We ran r2SCAN+rVV10 on NaLi₃N₄H₈ [I4̄] and found that its shear modulus is 10 GPa and its Young's modulus E is 26 GPa.
When a TaTiSi(101) slab [Fddd] is calculated with r2SCAN, the surface energy per unit area is 2.53 J/m².
When a Fe₂Bi₅O₁₂(111) slab [C2/m] is calculated with r2SCAN, the WF is 4.86 eV.
We ran the RPA on formation and cohesion (on r2SCAN's orbitals) on In₂MgGeN₄ [I4̄2m] (remark: from fcc In) and found that its RPA formation energy is -0.33 eV per atom.
When Zn₂SrN₂ [P3̄m1] is calculated with HSE06, the cell volume per atom is 13.4 A^3/atom.
When Zr3HgO [Cmcm] is calculated with r2SCAN, the formation energy is -1.30 eV per atom.
When Pd2Au5 [C2/c] is calculated with r2SCAN, the bulk modulus is 161 GPa.
We ran r2SCAN on Mg₃Li₂Si₂ [R3̄m] and found that its formation energy is -0.20 eV per atom.
We ran derived from the RPA on the spins' coupling (on r2SCAN+U's orbitals) on SnMnF₄ [Cmc2₁] and found that its RPA energy of the ferromagnetic state relative to the most stable antiparallel order is 12 meV per magnetic atom.
We ran r2SCAN on Pt₂LaSi [Cmcm] and found that its formation energy is -1.23 eV per atom.
When CoZr₄N₂ [Cmcm] is calculated with r2SCAN (remark: the magnetic order is undecided), the maximum local magnetic moment is 0.97 μ_B, the saturation magnetization is 0.00 T, the unsigned degree of spin polarisation at EF is 0.00 % and the E(lowest non-FM order) − E(FM) is -6 meV per magnetic atom.
When CuMn₂Ti₃P₆O₂₄ [P1] is calculated with HSE06 (remark: the magnetic order is undecided), the maximum local magnetic moment is 4.34 μ_B and the saturation magnetization is 0.24 T.
When Co₂LaAsN [Cmcm] is calculated with r2SCAN, the magnetic moment is 0.00 μB per atom.
When MgZnNiMnTi4O12 [P1] is calculated with spin-polarised G0W0 from HSE06 (with r2SCAN+U's spin-orbit coupling added), the conduction band edge spin splitting (HSE06+G0W0 with SOC) is 0.00 eV, the Eg (HSE06+G0W0+SOC) is 4.12 eV and the energy of the lowest unoccupied d state above the CBM (G0W0 on HSE06, with SOC) is 0.00 eV.
When Ga₃Zn₃Hf [P4/mmm] is calculated with r2SCAN, the cell volume per atom is 16.6 A^3/atom.
We ran r2SCAN on Fe5AlSi4 [P4/mmm] and found that its formation energy is -0.28 eV per atom.
When Ti₈Sb [I4/mmm] is calculated with r2SCAN, the cell volume per atom is 17.6 A^3/atom.
We ran r2SCAN on ZnPdTi₄ [P4/mmm] and found that its cell volume per atom is 16.0 A^3/atom.
When chalcopyrite lithium selenoindate [I4̄2d] is calculated with HSE06, the modulus of elasticity (HSE06) is 40 GPa, the elastic shear modulus μ at the HSE06 level is 15 GPa and the K0 is 33.5 GPa.
We ran r2SCAN+rVV10 on Sr2Ca2P2O [I4/mmm] and found that its formation energy is -1.96 eV per atom.
We ran r2SCAN on a Pb₄Pd₁₅Sc(113) slab [P4/mmm] and found that its surface energy per unit area is 1.31 J/m².
We ran HSE06 on CdLiSb [P6₃mc] and found that its calculated smallest direct band-gap energy Eg,dir is 0.66 eV.
When Ag2MoO4 [Fd-3m] is calculated with HSE06, the calculated smallest direct band-gap energy Eg,dir is 3.59 eV and the calculated band gap in the presence of spin-orbit coupling is 3.51 eV. Measurements on it find an optical gap of 3.38 eV (the highest of five samples, the lowest being 3.30 eV, at an unstated temperature, by diffuse reflectance, on a powder).
When yttrium orthoscandate [Pnma] is calculated with r2SCAN, the formation energy is -3.85 eV per atom.
We ran r2SCAN on an Al₂Ag₂Dy(111) slab [P4/nmm] and found that its surface energy per unit area is 1.23 J/m².
When AgTe5 [Cmcm] is calculated with HSE06, the calculated band gap is 0.00 eV.
When a Zn₂Ag₉K(001) slab [I4₁/amd] is calculated with r2SCAN, the surface energy per unit area is 0.78 J/m².
We ran r2SCAN+D4 on perfluoromethane [C2/c] and found that its calculated band gap is 10.48 eV.
We ran HSE06 on beta-zinc diphosphide and found that its calculated smallest direct band-gap energy Eg,dir is 1.44 eV. When it is measured, the band gap is 1.6 eV (a direct gap, at an unstated temperature, from exciton absorption spectra).
When CaAl₂O₇B₂ [R3̄c] is calculated with r2SCANh, the calculated band gap is 6.35 eV.
When a Cu₂TeS(111) slab [P4̄m2] is calculated with r2SCAN, the surface energy per unit area is 0.47 J/m².
We ran r2SCAN+rVV10 on GaSe2 [P-1] and found that its shear modulus is 14 GPa and its Young's modulus E is 35 GPa.